Computed values

AlTi4N3 (P63/mmc) was studied in DFT-PBEsol, where its electron-phonon resistivity at 300 K equals 42.9 μΩ-cm. Measurements on it find a resistivity of 261 μΩ cm (295 K, research group's compilation).
IrNi$_{3}$La$_{4}$ (Pmm2) was studied in DFT-r2SCAN, where its electron-phonon resistivity at 300 K equals 43.2 μΩ-cm.
Within DFT-r2SCAN, zirconium thallium carbide MAX phase is found to have an electron-phonon resistivity at 300 K of 14.8 μΩ-cm.
Within DFT-r2SCAN, In$_{5}$Ni$_{2}$Sc$_{4}$ (P2/m) is found to have an electron-phonon resistivity at 300 K of 31.8 μΩ-cm.
Within DFT-r2SCAN, AlPd$_{2}$Y$_{2}$ (C2/c) is found to have an electron-phonon resistivity at 300 K of 52.1 μΩ-cm.
Within DFT-r2SCAN, Zn$_{5}$Cu$_{2}$Ru (I4/mmm) is found to have an electron-phonon resistivity at 300 K of 21.6 μΩ-cm.
Within DFT-r2SCAN, Ni3PdSi4 (P21/m) is found to have an electron-phonon resistivity at 300 K of 14.1 μΩ-cm.
Within DFT-r2SCAN, SnPd$_{2}$BaAs (P2$_{1}$/m) is found to have an electron-phonon resistivity at 300 K of 36.8 μΩ-cm.
Within DFT-r2SCAN, Al$_{6}$Pd$_{5}$ (P$\bar{3}$m1) is found to have an electron-phonon resistivity at 300 K of 12.0 μΩ-cm.
Within DFT-PBEsol, Pt$_{7}$Ba$_{3}$B$_{2}$ (R$\bar{3}$m) is found to have an electron-phonon resistivity at 300 K of 24.4 μΩ-cm.
Within DFT-r2SCAN, Zr3ZnO (Cmcm) is found to have an electron-phonon resistivity at 300 K of 55.0 μΩ-cm.
Within DFT-r2SCAN, La$_{5}$B$_{2}$N$_{6}$ (C2/m) is found to have an electron-phonon resistivity at 300 K of 56.6 μΩ-cm.
SnTi$_{3}$N (Cmcm) was studied in DFT-r2SCAN, where its electron-phonon resistivity at 300 K equals 51.9 μΩ-cm.
Within DFT-r2SCAN, Cu$_{2}$PtSc (Pmmn) is found to have an electron-phonon resistivity at 300 K of 16.1 μΩ-cm.
Ti$_{4}$MgN$_{5}$ (I4/m) was studied in DFT-PBEsol, where its electron-phonon resistivity at 300 K equals 20.7 μΩ-cm.
Within DFT-r2SCAN, Hf3NbC2N2 (R-3m) is found to have an electron-phonon resistivity at 300 K of 22.6 μΩ-cm.
Nb3Rh (Pm-3n) was studied in DFT-r2SCAN, where its electron-phonon resistivity at 300 K equals 33.2 μΩ-cm.
K3In4Bi4 (C2/m) was studied in DFT-r2SCAN, where its electron-phonon resistivity at 300 K equals 172.2 μΩ-cm.
Within DFT-r2SCAN, ZrSi2-type LuGe$_{2}$ is found to have an electron-phonon resistivity at 300 K of 23.6 μΩ-cm.
MoNb$_{2}$Ti$_{3}$ (P2$_{1}$/m) was studied in DFT-PBEsol, where its electron-phonon resistivity at 300 K equals 65.7 μΩ-cm.
Within DFT-r2SCAN, ordered Hf$_{0.75}$Zr$_{0.25}$N (Pm$\bar{3}$m) is found to have an electron-phonon resistivity at 300 K of 15.1 μΩ-cm.
Er3Cu2Ga3 (Cmcm) was studied in DFT-r2SCAN, where its electron-phonon resistivity at 300 K equals 47.5 μΩ-cm.
Within DFT-PBEsol, La3S4 (I-43d) is found to have an electron-phonon resistivity at 300 K of 238.3 μΩ-cm. In the lab, it shows a resistivity of 350 μΩ cm (cubic, 300 K).
Within DFT-r2SCAN, Cd$_{5}$Ag$_{5}$Sr$_{2}$ (Pmmm) is found to have an electron-phonon resistivity at 300 K of 12.6 μΩ-cm.
ZnCu$_{3}$Mg$_{2}$ (P6$_{3}$/mmc) was studied in DFT-r2SCAN, where its electron-phonon resistivity at 300 K equals 8.4 μΩ-cm.
orthorhombic RuScSi was studied in DFT-r2SCAN, where its electron-phonon resistivity at 300 K equals 66.4 μΩ-cm.
Within DFT-r2SCAN, Nb3AlC2 (P63/mmc) is found to have an electron-phonon resistivity at 300 K of 58.5 μΩ-cm.
InMoZr$_{2}$ (P4/mmm) was studied in DFT-PBEsol, where its electron-phonon resistivity at 300 K equals 32.6 μΩ-cm.
Within DFT-r2SCAN, NdIr2Si2 (P4/nmm) is found to have an electron-phonon resistivity at 300 K of 40.6 μΩ-cm.
Y3HgC (Imma) was studied in DFT-PBEsol, where its electron-phonon resistivity at 300 K equals 127.7 μΩ-cm.
Ti$_{5}$HfC$_{5}$ (C2/m) was studied in DFT-r2SCAN, where its electron-phonon resistivity at 300 K equals 31.5 μΩ-cm.
Within DFT-r2SCAN, In$_{3}$Cd$_{3}$Sc$_{2}$ (Pmmm) is found to have an electron-phonon resistivity at 300 K of 13.5 μΩ-cm.